DFT results

Compound & Symmetry & System & Theory & Remark & Result & expt. \\
\hline
ordered Hf$_{0.5}$Zr$_{0.5}$O$_2$ & P$\bar{4}$m2 & +2% axial strain in the [110] direction & DFT-PBEsol & - & frequency of the lowest Γ-point optical mode (negative values denote imaginary frequencies) 70.96 cm⁻¹; average high-frequency dielectric constant 5.377 & - \\
In2BN3 & P63mc & - & DFT-r2SCAN & - & average electron effective mass 0.11 m₀ & - \\
GeC3 & Imm2 & - & DFT-PBEsol & doubtful: the gap is so narrow that the bands may be crossed or inverted & calculated smallest direct gap 0.733 eV & - \\
Nb & Im-3m & - & DFT-r2SCAN & - & N(E) within ~0.2 eV of E$_F$ 1.456 states/eV per atom; mean carrier speed at the Fermi energy 5.837 10⁵ m/s & - \\
beta-CuAlO$_2$ & - & - & WC & doubtful & directionally averaged hole effective mass (harmonic mean) 5.958 m₀ & CuAlO2 (delafossite 3R, R-3m): hole mass = 0.9 m_e (single crystal, in the basal plane, 300 K, ARPES) \\
Cs2RbYF6 & Fm-3m & - & DFT (LDA) & - & mean atomic volume 20.7 A^3/atom & volume = 22.29 Å³/atom (diffraction) \\
ThRu$_3$Si$_2$ & P6/mmm & - & AM05 & - & N(E) within ~0.2 eV of E$_F$ 0.620 states/eV per atom & - \\
GdPdIn$_4$ & P2$_1$/m & - & PBE+U & - & total magnetic moment per atom 0.00 μB per atom & - \\
PbBi2ZrO6 & R3 & - & MACE-MPA-0+D3(BJ) (machine-learned potential) & - & mean atomic volume 16.0 A^3/atom & - \\
FeMnB$_2$ & I$\bar{4}$m2 & - & DFT-PBEsol & - & mean atomic volume 7.9 A^3/atom & - \\
ordered Mg$_{0.25}$Zn$_{0.75}$O & P3m1 & uniaxial strain ∥ [0001]: -3%, transverse dimensions constant & PBE0@PBE & - & calculated energy gap 3.85 eV & Mg0.25Zn0.75O (alloy, wurtzite, P63mc): band gap = 3.8 eV (film, 300 K, optical absorption) \\
In3GaSe3S & - & sheet, +1.5% biaxial strain in its plane & PET-OMAD-S (machine-learned potential) & without LO-TO splitting & maximum zone-center phonon frequency (no LO-TO splitting) 286 cm⁻¹ & - \\
HfTa & Cmmm & - & DFT-PBE & - & mean atomic volume 20.0 A^3/atom & - \\
CdZnSSe & R3m & - & PET-OMAD-S (machine-learned potential) & - & mean atomic volume 23.5 A^3/atom & - \\
HfZr$_3$CN$_3$ & Amm2 & -2.4% axial strain in the [001] direction & DFT-PBEsol & - & mean atomic volume 11.7 A^3/atom & - \\
1T-SnSe$_2$ & - & - & PBE+D3(BJ) & - & C$_{33}$ 30.87 GPa; C$_{44}$ 10.78 GPa & - \\